[r²SCAN] L12 Ni3Ge: bulk modulus B = 214 GPa
[MACE-MPA-0 (machine-learned potential)] Al5PtW2 (P4/mmm, no. 123): ΔE_f = -0.15 eV per atom
[PBE+D3(BJ)] BiAuPF (P3m1, no. 156): mass per unit volume = 8.347 g/cm³, mean distance to the closest neighbouring atom = 2.413 Å, lattice constant a = 4.159 Å, lattice parameter c = 6.055 Å, avg. NN distance at the Bi site (4 neighbors) = 2.472 Å
[PBE] Pd2Ni2GeSi3 (Pm), +1.5% uniaxial strain along [001]: maximum distance from Ge to its first-shell neighbors = 2.678 Å, mean ε_trans = -0.544 %
[vdW-DF-cx] TiTaN2 (Imm2, no. 44): near-Fermi-level density of states (DOS, window half-width ≈ 0.2 eV) = 0.659 states/eV per atom, Fermi-surface average of v_F = 2.508 10⁵ m/s
[r²SCAN] ordered Sn0.25Ge0.5Si0.25O2 (Pmmm, no. 47): V/N = 9.6 Å^3/atom
[r²SCAN] half-Heusler HfPtGe (F-43m): c44 = 86.39 GPa, Hill-averaged Poisson ratio = 0.319, polycrystalline longitudinal sound velocity = 4.484 km s⁻¹, polycrystalline transverse sound velocity = 2.310 km s⁻¹, elastic-constant Debye temperature T_D = 287.7 K
[PBEsol] MoBiCrSb3 (Pm, no. 6), uniaxial [100] strain of -2.4%: V/N = 22.9 Å^3/atom
[PBE] gamma′-Fe4C, +2.4% axial strain along [110] at fixed cross-section: mean distance to the closest neighbouring atom = 2.046 Å, shortest bond length from Fe to its first coordination sphere = 1.881 Å, maximum distance from Fe to its first-shell neighbors = 2.724 Å
[PBEsol] LaCo2P2 (I4/mmm), on the lattice of LaRu2P2: mean distance to the closest neighbouring atom = 2.465 Å, avg. NN distance at the Co site (4 neighbors) = 2.268 Å
[LDA] InGaP2 (P3m1): V/N = 22.2 Å^3/atom
[PBE] hafnium monosilicide (Cmmm, no. 65), fixed TiSi cell: mean distance to the closest neighbouring atom = 2.632 Å, avg. NN distance at the Hf site (12 neighbors) = 2.753 Å
[rev-vdW-DF2] ordered GeS0.125Se0.875 (Pm, no. 6), under biaxial strain of -2.4% in the (001) plane: V/N = 22.3 Å^3/atom
[LDA] ordered Hf0.5Zr0.5O2 (P-4m2, no. 115), under biaxial strain of +1.6% in the (110) plane: calculated VBM–CBM gap = 4.12 eV
[PET-OMat-S (machine-learned potential)] RhCdGe3 (I4mm, no. 107): VRH shear modulus G = 14.58 GPa, E_VRH = 41.19 GPa, c11 = 86.95 GPa, c12 = 72.35 GPa, c13 = 61.12 GPa, c33 = 154.7 GPa
[RPBE] Al10TaW (P312, no. 149) (remark: doubtful): near-Fermi-level density of states (DOS, window half-width ≈ 0.4 eV) = 0.280 states/eV per atom
[PBEsol] ordered SrTi0.5Hf0.5O3 (I4/m, no. 87) (remark: doubtful): m_e* = 0.77 m_0
[PBE] orthorhombic tridymite (silica) (C2221, no. 20): calculated direct band gap = 5.645 eV; vs experimental value: SiO2 (P42/mnm): optical gap 8.75 eV (single crystal, 290 K, optical absorption threshold)
[PBEsol] Ti2Nb3CN4 (Immm), +1.2% biaxial strain in the (010) plane: V/N = 10.3 Å^3/atom
[r²SCAN] RbAgO (I4/mmm), -1.5% biaxial strain in the (100) plane (remark: doubtful): hole eff. mass (directional harmonic avg.) = 4.152 m_0
[r²SCAN] Al3O4 (Imma, no. 74), pressure: 3 GPa: V/N = 9.4 Å^3/atom
[LDA] chalcopyrite copper gallium diselenide, pressure: 6 GPa: calculated direct band gap = 0.270 eV; vs experimental value: CuGaSe2 (chalcopyrite, I-42d) at ambient pressure: band gap 1.7 eV (direct)
[r²SCAN] SnSSe (Pc, no. 7): ΔE_f = -0.40 eV per atom
[PBE0@PBE] ordered Ge1.5Si1.5N4 (P-6, no. 174): calculated direct band gap = 5.106 eV
[HSE06@PBE] SZO (Imma, no. 74), (001) biaxial strain, ε_∥ = -2.4%, ε_⊥ = 0: calculated VBM–CBM gap = 5.51 eV
[GFN1-xTB (tight binding)] SnSi4C5 (P3m1): calculated direct band gap = 2.563 eV
[PBE] B4P2AsSb (Cm, no. 8): hole eff. mass (directional harmonic avg.) = 0.262 m_0
[PBEsol] Mn2CsP2 (I4/mmm, no. 139), magnetic moments reversed on every other (110) plane: near-Fermi-level density of states (DOS, window half-width ≈ 0.4 eV) = 1.062 states/eV per atom, highest spin magnetic moment among all atomic sites = 1.431 μ_B, ΔE vs. FM start = 165.9 meV per Mn atom; vs experimental value: Mn2CsP2 (I4/mmm): ordered moment 2.94 μB (for Mn, at 3.5 K, by neutron diffraction, on a powder)
[PBE0@PBE] orthorhombic barium iodide, under biaxial strain of +3% in the (001) plane: calculated VBM–CBM gap = 5.26 eV
[PBEsol] Al8CoLu2 (P4/mmm, no. 123), under +1.5% shear between [100] and [001]: near-Fermi-level density of states (DOS, window half-width ≈ 0.4 eV) = 0.319 states/eV per atom, elastic strain energy = 0.861 meV atom⁻¹, tangential stress = 1.079 GPa
[PBEsol] TaAu (P4/mmm, no. 123), fixed AuCu cell: bulk modulus B = 466 GPa
[r2SCAN+rVV10] CoTi5Sb2 (I4/mcm, no. 140): near-Fermi-level density of states (DOS, window half-width ≈ 0.4 eV) = 1.165 states/eV per atom